Calculated properties

## Cd₃Cl₃P (Pnma, no. 62)
r²SCAN+rVV10 results
atomic volume: 25.7 Å3/atom
experimental value: Cd3Cl3P (P-3m1): volume 25.71 Å³/atom (diffraction)

## CeN₂NpTe (I4mm, no. 107)
r2SCAN results
atomic volume: 20.2 Å3/atom

## Co₂Ga₉La (P6/mmm, no. 191)
r2SCAN results
atomic volume: 16.9 Å3/atom

## CaPd6Sb (P4/mmm)
r2SCAN results
atomic volume: 16.6 Å3/atom

## At₃KNa₂ (I4/mmm, no. 139)
r²SCAN+rVV10 results
atomic volume: 39.5 Å3/atom

## LaRh₄Sr (F-43m, no. 216)
r2SCAN results
atomic volume: 18.8 Å3/atom

## FeIn₃O₁₀Ti₂ (P2₁, no. 4)
r²SCAN+U results
atomic volume: 11.4 Å3/atom

## HfTi3Rh6 (P21/m)
r2SCAN results
atomic volume: 14.9 Å3/atom

## C₁₃H₁₀ClNO (P2₁, no. 4)
r²SCAN+rVV10 results
atomic volume: 10.4 Å3/atom

## AcCm3N4 (Amm2)
r2SCAN results
atomic volume: 17.4 Å3/atom

## BaLa₅P₆ (C2/m, no. 12)
r²SCAN+rVV10 results
atomic volume: 28.7 Å3/atom

## Ti4CuZnN2 (P-6m2)
r2SCAN results
atomic volume: 12.7 Å3/atom